Compound  Space group  System  Method  Remark  Formation energy [eV per atom]  lab value
orthorhombic ordered Hf0.5Zr0.5RhPdAg  Pmmm  periodic 2/2 multilayer  SOGGA  -  -0.61  -
Ni2SnTe2  -  two-dimensional (2D) nanosheet  TM  doubtful: it includes the strain energy of another functional's geometry  -0.27  -
orthorhombic ordered Mg0.25Cd0.25Zn0.25Hg0.25Se  Pmm2  periodic 1/1 multilayer  vdW-DF-C09  doubtful: it includes the strain energy of another functional's geometry  -0.64  -
lautite (CuAsS)  Pnma  -  DFT-PBEsol  -  -0.19  formation enthalpy = -0.2215 eV/atom (298 K, EMF with Cu+ solid electrolyte)
tetragonal BaCuSeF  P4/nmm  -  SevenNet-0 (machine-learned potential)  -  -2.03  -
Mg2LaSmCu4  P-3m1  2 + 2 superlattice  DFT-PBEsol  -  -0.11  -
cubic Be4IrAl  F-43m  -  RPA@r²SCAN  -  -0.61  -
rhombohedral ordered ScTe0.5Se0.5  R3m  -  DFT-PBEsol  -  -1.47  -
monoclinic MgZnPN3  Cm  periodic 1/1 multilayer  PET-OMat-S (machine-learned potential)  -  -0.72  -
Ti3Ag3Pt2  R-3m  1 + 1 superlattice  DFT-HSE06  doubtful: it includes the strain energy of another functional's geometry  -0.19  -
orthorhombic W2C3  Cmcm  -  DFT-HSE06  -  0.95  -
cubic UPt4Sn  F-43m  -  DFT (LDA)  doubtful: it includes the strain energy of another functional's geometry  -0.46  -
tetragonal MgSe  P42/mnm  -  DFT-HSE06  -  -1.40  MgSe (NaCl type (B1), Fm-3m): formation enthalpy = -272 kJ/mol (298 K)
D03-ordered Fe3Al  -  -  WC  -  -0.20  formation enthalpy = -78 kJ/mol (assessed experimental data)
tetragonal ordered Hf1.5Zr1.5Ru2Ir  P4/mmm  periodic 1/1 multilayer  optB88-vdW  doubtful: it includes the strain energy of another functional's geometry  -0.81  -
hexagonal PuSn2  P6/mmm  -  r²SCAN-L  doubtful: it includes the strain energy of another functional's geometry  -0.35  -